First-principles data

## La4Ni8AgHgSb6 (I-42m)
r²SCAN results
volume: 20 Å³ per atom

## K4Ta3NbO12 (Im-3m, no. 229), +2% biaxial strain parallel to (111)
r2SCAN-L results
volume: 13 Å³ per atom

## Ti12Cu3Ni (I4/mmm, no. 139)
HSE06 results
volume: 16 Å³ per atom

## Zr3PtPdNiAl3 (P-6)
r²SCAN results
volume: 17 Å³ per atom

## RbErS2 (R-3m, no. 166), pressure: 2 GPa
PBEsol results
volume: 25 Å³ per atom
lab value: RbErS2 (R-3m) at ambient pressure: volume = 26.67 Å³/atom (293 K, diffraction)

## Mo5Sn (Cmmm, no. 65)
PET-MAD-S 1.6 (machine-learned potential) results
volume: 16 Å³ per atom

## TaMoN (P4/nmm)
PET-OMat-S (machine-learned potential) results
volume: 13 Å³ per atom
lab value: volume = 12.34 Å³/atom (diffraction)

## Ti3Cu (Pm-3m, no. 221), -0.5% biaxial strain parallel to (110)
SevenNet-0 (machine-learned potential) results
volume: 16 Å³ per atom
lab value: unstrained Ti3Cu (P4/mmm): volume = 15.53 Å³/atom (diffraction)

## BaCo2Si (P63/mmc), -1.2% biaxial strain in the (0001) plane
LDA results
remark: doubtful
volume: 18 Å³ per atom

## PbTaNO2 (P4/mmm, no. 123)
r²SCAN results
volume: 13 Å³ per atom

## Sr2Ca2AsBiO (I4mm, no. 107)
r²SCAN results
volume: 27 Å³ per atom

## MnPt6In (P4/mmm)
r²SCAN results
volume: 16 Å³ per atom

## Sr2Pd4As3 (I-4m2, no. 119), +0.5% biaxial strain parallel to (001)
PBEsol results
volume: 20 Å³ per atom

## Sr2HgAsSb (Cmc2_1, no. 36), -0.5% biaxial strain parallel to (001)
BEEF-vdW results
volume: 32 Å³ per atom

## C7H4Br2O (P21/m), +1.5% biaxial strain in the (010) plane
r2SCAN+D3(BJ) results
volume: 13 Å³ per atom
lab value: unstrained C7H4Br2O (P21/m): volume = 12.96 Å³/atom (123 K, diffraction)

## Pt4Ni3PdAu4Ga4 (I4mm, no. 107)
PBEsol results
volume: 14 Å³ per atom

## Cd6S2Se3Te (Pm, no. 6), uniaxial strain ∥ [001]: -1.6%
PET-MAD-S 1.6 (machine-learned potential) results
volume: 28 Å³ per atom

## Sc6Zn6SnPb2 (C2/m, no. 12), pressure: 3 GPa
PBEsol results
volume: 18 Å³ per atom

## HgAsP (R3m, no. 160)
HSE06 results
remark: doubtful: it relaxed to a cell whose proportions differ from the given one's by over 8%
volume: 27 Å³ per atom

## Sr6LiMgIn4 (C2/m, no. 12), uniaxial strain ∥ [100]: -0.5%
HSE06 results
volume: 35 Å³ per atom

## ZnMnSi (P4/nmm, no. 129)
r²SCAN results
remark: not the ground state
volume: 14 Å³ per atom

## Ni2Ag2Cu3Al3 (Cm, no. 8), pressure: 3 GPa
PET-OMat-S (machine-learned potential) results
volume: 14 Å³ per atom

## Sn4S3Te (Amm2, no. 38), +0.8% biaxial strain parallel to (100)
AM05 results
volume: 27 Å³ per atom

## Ta5VCo10 (Immm, no. 71), +3% biaxial strain parallel to (001)
r²SCAN results
remark: doubtful: it relaxed to a cell whose proportions differ from the given one's by over 8%
volume: 13 Å³ per atom